orthorhombic Na2Ca(O2)2 (space group Immm, no. 71) by r2SCAN+rVV10 => enthalpy of formation -1.60 eV atom⁻¹
orthorhombic La2BiTh2SbO2NH (space group Pmm2, no. 25) by r2SCAN => enthalpy of formation -2.22 eV atom⁻¹
tetragonal Tl2NbI5 (space group P4/mmm, no. 123) by r2SCAN+rVV10 => enthalpy of formation -0.53 eV atom⁻¹
orthorhombic LuBiCl6 (space group Amm2, no. 38) by r2SCAN => enthalpy of formation -1.82 eV atom⁻¹
rhombohedral CsYO2 (space group R-3m, no. 166) by r2SCAN+rVV10 => enthalpy of formation -2.97 eV atom⁻¹
monoclinic Mo3Al2Ge4 (space group C2, no. 5) by r2SCAN => enthalpy of formation -0.22 eV atom⁻¹
orthorhombic K2BaBeI4Br2 (space group Cmc21, no. 36) by r2SCAN => enthalpy of formation -1.63 eV atom⁻¹
BaHgBi (space group P3m1) by r2SCAN => enthalpy of formation -0.72 eV atom⁻¹
orthorhombic ThPo2Te3 (space group Cmcm, no. 63) by r2SCAN+D4 => enthalpy of formation -0.68 eV atom⁻¹
Cu4Sn11Te13 (space group P-3m1) by r2SCAN => enthalpy of formation -0.18 eV atom⁻¹
SrCaF (space group P4/nmm) by r2SCAN => enthalpy of formation -2.07 eV atom⁻¹
rhombohedral MgSn3Te4 (space group R3m, no. 160) by r2SCAN+rVV10 => enthalpy of formation -0.43 eV atom⁻¹
rhombohedral Ti2Os4ZnSi (space group R-3m, no. 166) by r2SCAN => enthalpy of formation -0.46 eV atom⁻¹
orthorhombic GaVO4 (space group Pmn21, no. 31) by r2SCAN+U => enthalpy of formation -2.18 eV atom⁻¹
triclinic LiBe2AlGe4S8Cl8 (space group P1, no. 1) by r2SCAN => enthalpy of formation -1.06 eV atom⁻¹
w-BN (space group P63mc) by r2SCAN+rVV10 => enthalpy of formation -1.37 eV atom⁻¹; vs experimental value: formation enthalpy -263.2 kJ/mol, or -1.364 eV/atom (powder, 298.15 K, fluorine bomb calorimetry)